PET-MAD-S 1.6+D3(BJ) (machine-learned potential) gives a sheet of boron monoselenide (bilayer, 180° twist, Se on top of B) a bilayer binding energy of 0.346 J/m2.

GGA-PBEsol predicts that CaNiSnGe2 in I4mm has an electronic density of states near the Fermi level (within about 0.4 eV) of 0.347 states/eV per atom.

SevenNet-l3i5 (machine-learned potential) predicts that NbRuBa2O6 in Fm-3m has a K_0 of 166 GPa.

PET-MAD-S 1.6 (machine-learned potential) predicts that PdPtAuZn in P4/mmm (1 + 1 superlattice) has a K_0 of 157 GPa.

PET-OMat-S (machine-learned potential) gives FeNiZn4CdAg in Pmm2 (2 + 2 superlattice) an E_form of 0.04 eV per atom.

HSE gives RhPtV10 in Pmmm (SL with (m, n) = (1, 1)) an E_form of -0.35 eV per atom.

r²SCAN predicts that PtPdB in P2/m (SL with (m, n) = (2, 2)) has a K_0 of 205 GPa.

r²SCAN predicts that CdRu2Y3 in P4/mmm (remark: doubtful: the average over energy may be far from the value at the Fermi level itself, and can even change the other way) has an electronic density of states near the Fermi level (within about 0.4 eV) of 0.564 states/eV per atom.

r²SCAN gives MoVTi8 in P4/m (SL with (m, n) = (1, 1)) an E_form of 0.04 eV per atom.

HSE predicts that IrSiP in Pmn21 has a calculated bandgap energy of 0.49 eV.

r²SCAN gives Ir2FeCr in Pmm2 an electronic density of states near the Fermi level (within about 0.4 eV) of 0.915 states/eV per atom.

SevenNet-l3i5 (machine-learned potential) predicts that ordered Ta0.25Nb0.75Co in I4mm (remark: doubtful: it relaxed to a cell whose proportions differ from the given one's by over 8%) has a mean atomic volume of 14.1 Å³/atom.

HSE predicts that Pd4W in I4/m has a calculated bandgap energy of 0.00 eV.

r2SCAN+D3(BJ) gives Cs2CAs2 in C2/m a mean atomic volume of 39.4 Å³/atom.

rev-vdW-DF2 predicts that NbS2 in R-3m has a calculated bandgap energy of 0.00 eV. In the lab, NbS2 (P63/mmc) shows a band gap of 0 eV (a metal, no gap).

HSE predicts that SnMgSbAs in Cc has a m_h* (harmonic average over directions) of 0.155 m_e.

AM05 predicts that AuCuAgS2 in Pmmn (2 + 2 superlattice) has an electronic density of states near the Fermi level (within about 0.4 eV) of 0.277 states/eV per atom.

TPSS predicts that Y3PSbAs in P4/mmm (1 + 1 superlattice) (remark: doubtful: it includes the strain energy of another functional's geometry) has an E_form of -1.49 eV per atom.

r²SCAN predicts that Y2SrSe2S2 in P2/m (SL with (m, n) = (3, 3)) has an E_form of -2.34 eV per atom.

r²SCAN predicts that K2AlInSb2 in P2/m (2 + 2 superlattice) has a m_h* (harmonic average over directions) of 0.478 m_e.

HISS predicts that Hf2OsIn3 in P63/mmc has an electronic density of states near the Fermi level (within about 0.4 eV) of 0.484 states/eV per atom.

GGA-PBEsol gives Cd2Pd3Ni3 in P-3m1 (SL with (m, n) = (2, 2)) a calculated bandgap energy of 0.00 eV.

optPBE-vdW predicts that Cr2W in Fd-3m has an electronic density of states near the Fermi level (within about 0.4 eV) of 1.340 states/eV per atom.

GGA-PBEsol predicts that In2AlGaN3As in P3m1 (1 + 1 superlattice) has a mean atomic volume of 15.7 Å³/atom.